DFT results

| Compound | Space group | System | Theory | Result | expt. |
|---|---|---|---|---|---|
| SnMg2O4 | Pbam | on the lattice of Cd2SnO4 | r²SCAN | average nearest-neighbour interatomic distance 2.123 Å; Mg-site bond length averaged over the 6 nearest neighbours 2.250 Å | - |
| Al2Ga3N4P | Cm | +1% biaxial strain in the (010) plane | TASK | computed bandgap 1.17 eV | - |
| Zn3Pt2Ba | P6/mmm | - | LDA | DOS near E_F (about ±0.2 eV) 0.361 states/eV per atom | - |
| alpha′-FeCo | - | - | HISS | V/N 11.8 Å3/atom | volume 11.66 Å³/atom (diffraction) |
| Sn3SeTeS | C2 | - | HSE06 | computed bandgap 0.00 eV | - |
| ordered In0.5Al0.25Ga0.25P0.75As0.25 | Cm | +0.5% biaxial strain in the (010) plane | GGA-PBEsol | wavenumber of the lowest-lying optical phonon at the Brillouin zone centre (negative if imaginary) 61.44 1/cm | - |
| hcp Cd | - | -2.25% uniaxial strain along [11-20], other dimensions held | GGA-PBEsol | bulk resistivity at room temperature 6.4 micro-ohm cm | unstrained Cd (hcp, P63/mmc): resistivity 6.83 μΩ cm (293 K) |
| InSBr | C2/m | - | r2SCAN+rVV10 | V/N 28.5 Å3/atom | - |
| La3AlO | Pm-3m | +1.12% shear strain between [110] and [001] | r²SCAN | DOS near E_F (about ±0.2 eV) 0.594 states/eV per atom; E(ε) − E(0) 0.326 meV per atom; τ_shear 0.386 GPa | - |
| TiIn2O5 | Cmcm | - | r²SCAN | wavenumber of the lowest-lying optical phonon at the Brillouin zone centre (negative if imaginary) 90.04 1/cm; direction-averaged lattice contribution to the thermal conductivity at 300 K 5.412 W/mK; average lattice thermal conductivity of the isotopically pure crystal at 300 K 5.416 W/mK | - |
| cubic antiperovskite Sr3GeO | Pm-3m | - | GGA-PBEsol | V/N 25.0 Å3/atom | Sr3GeO (Pnma): volume 25.73 Å³/atom (diffraction) |
| Al7Zr4B | P-6m2 | - | r2SCAN+D3(BJ)-ATM | V/N 17.0 Å3/atom | - |